Computed values

Formula & Space group & Case & Theory & Theoretical Eg [eV] & observed \\
\hline
NbSiAs & P4/nmm, No. 129 & at 2 gigapascals & GGA-PBE & 0.00 & NbSiAs (P4/nmm) at ambient pressure: band gap 0 eV (a metal, no gap) \\
In2GaP2As & I-4m2, No. 119 & - & HSE & 1.28 & - \\
KCl & - & - & GW (G0W0 from PBE) & 8.07 & band gap 8.5 eV (NaCl structure, approximate value) \\
fluorite-type PtAl2 & Fm-3m, No. 225 & biaxially strained by +2.4% in the (110) plane, cell otherwise fixed & r²SCAN & 0.00 & unstrained PtAl2 (Fm-3m): band gap 0 eV (a metal, no gap) \\
AlBAs2 & P-4m2, No. 115 & biaxially strained by +2% in the (001) plane, cell otherwise fixed & WC & 0.58 & - \\
BeZnS2 & P3m1, No. 156 & (0001)-plane biaxial strain: -3% & GW (G0W0 from PBE) & 4.03 & - \\
smithsonite (ZnCO3) & R-3c, No. 167 & - & GGA-PBEsol & 3.61 & - \\
NaN3 & R-3m & - & r²SCAN+D3(BJ) & 4.42 & - \\
rock salt SrTe & Fm-3m, No. 225 & - & LDA & 1.76 & smallest direct gap 3.6 eV (optical spectroscopy) \\
Mo2GeSi & Fm-3m & - & LDA & 0.00 & - \\
B1 PbS & - & - & LDA & 0.00 & band gap 0.41 eV (bulk) \\
B1 BaS & - & at 0.5 gigapascals & LDA & 1.88 & BaS (NaCl type, Fm-3m) at ambient pressure: band gap 3.81 eV (single crystal, 2 K, indirect, X conduction band to Γ valence band) \\